Simulation summary

1. InGa2AsSb2 (space group P3m1, No. 156): PBEsol+D3(BJ) (remark: doubtful: it includes the strain energy of another functional's geometry) heat of formation -0.02 eV atom⁻¹
2. Cs2Pb2Cl3IBr2 (space group Pmm2, No. 25): PBE0 computed E_gap 3.05 eV
3. bcc indium, (111) face, 14.3-Å-thick slab: GGA-PBE ⟨dNN⟩ 3.221 Å, film thickness (nucleus to nucleus) 12.68 Å, minimum atomic pair distance r_min 3.169 Å
4. Nb2TaCN2 (space group I4mm, No. 107), S atom occupying a N lattice site (next to 2 Nb and 4 Ta), 1/10 substitution: optB88-vdW (remark: doubtful: it includes the strain energy of another functional's geometry) ΔE_sub 1.91 eV
5. TiSnF8 (space group Cmmm, No. 65), Pb atom occupying a Ti lattice site, 1/4 substitution: PBE+D3(BJ) lattice parameter a 5.723 Å, b-axis length 8.349 Å, unit cell dimension c 5.727 Å, average distance from the impurity site to the 6 nearest atoms 2.081 Å, change in cell volume per atom 4.248 %
6. Co4Pt2Ni (space group C2/m, No. 12): MACE-MPA-0 (machine-learned potential) V/N 12.6 A^3/atom
7. GeSiO4 (space group Cmmm, No. 65), neutral vacant Ge site, +1.6% equibiaxial strain parallel to (001) ({001} of the underlying tetragonal lattice), 24-atom simulation cell, pure elements as reservoirs: GGA-PBE defect formation enthalpy ΔHf 10.02 eV
8. PdTaNbS6, neutral vacant S site (site 5 of 6) in a sheet, calculated in a cell of 27 atoms: LDA electronic density of states near the Fermi level (within about 0.4 eV) 0.266 states/eV per atom
9. Al6C3SeS2, (10-10) film, about 10 Å thick ({11-20} on the underlying hexagonal axes), with Sc for the outermost Al: GGA-PBEsol ionisation energy 3.43 eV
10. rutile-type silica, (100) face, 10.5-Å-thick slab: PET-OMat-S (machine-learned potential) surface energy 1.00 J m⁻²; vs expt.: SiO2 (phase not stated): mean surface energy 0.2577 J/m² (powder, filler surface in air, sum of dispersion and polar components, gravimetric wetting measurement)
11. L10 PtZn (space group P4/mmm), (110) surface, 14.2 Å film: revPBE E_vac − EF 4.53 eV
12. Si5Ge3 (space group P-43m): GGA-PBE heat of formation 0.02 eV atom⁻¹
13. Ta2O5 (tantala) (space group Cmmm, No. 65), (010) face, 19.7-Å-thick slab: GGA-PBEsol (remark: doubtful: it includes the strain energy of another functional's geometry) surface energy 0.79 J m⁻²
14. HfZrO4 (space group I-4m2), (100) surface, 4.0 Å film: HSE06@PBE ionisation energy 8.57 eV
15. Ga3AlP3As (space group R3m), (11-20) surface, 7.8 Å film: GGA-PBE (remark: doubtful: it includes the strain energy of another functional's geometry) surface energy 0.73 J m⁻²
16. Ba2ScCAs (space group P-6m2): AM05 (remark: doubtful: it includes the strain energy of another functional's geometry) heat of formation -0.10 eV atom⁻¹
17. AlGa5N6 (space group P31m, No. 157): HSE06@PBE computed E_gap 3.34 eV
18. GeFe2O4 (space group Fd-3m): r²SCAN electronic density of states near the Fermi level (within about 0.4 eV) 0.343 states/eV per atom, DOS spin polarization near EF -97.12 %, largest local spin magnetic moment μ_spin 3.468 μB; vs expt.: ordered moment 3 μB (for Fe, give or take 0.1, in a non-coplanar order with six propagation vectors, by neutron diffraction, on a single crystal)
19. TiCuAl3 (space group P3m1): PET-OMat-S (machine-learned potential) single-crystal elastic constant C44 44.09 GPa, ν (Hill average) 0.282, longitudinal wave velocity of the polycrystalline aggregate 6.300 km s⁻¹, speed of sound (shear waves, polycrystal) 3.468 km s⁻¹, Debye temperature derived from elastic moduli 450.7 K
20. MgZnO2 (space group Cm, No. 8): SevenNet-0 (machine-learned potential) V/N 12.3 A^3/atom
21. Ca (calcium), film, in (110) orientation,, ~14 Å thick, outermost Ca replaced by Ba: PBE+D3 electronic density of states near the Fermi level (within about 0.2 eV) 1.583 states/eV per atom
22. CuNi3Al4 (space group Im-3m, No. 229): GGA-PBE density ρ 5.832 g/cm³, ⟨dNN⟩ 2.523 Å, lattice parameter a 5.828 Å, average distance between Ni and its 8 nearest neighbours 2.523 Å, average distance between Cu and its 8 nearest neighbours 2.523 Å
23. Ti2CN (space group R-3m, No. 166): LDA heat of formation -1.60 eV atom⁻¹
24. rhombohedral BiAlO3 (space group R3c, No. 161): HSE06@PBE computed E_gap 4.23 eV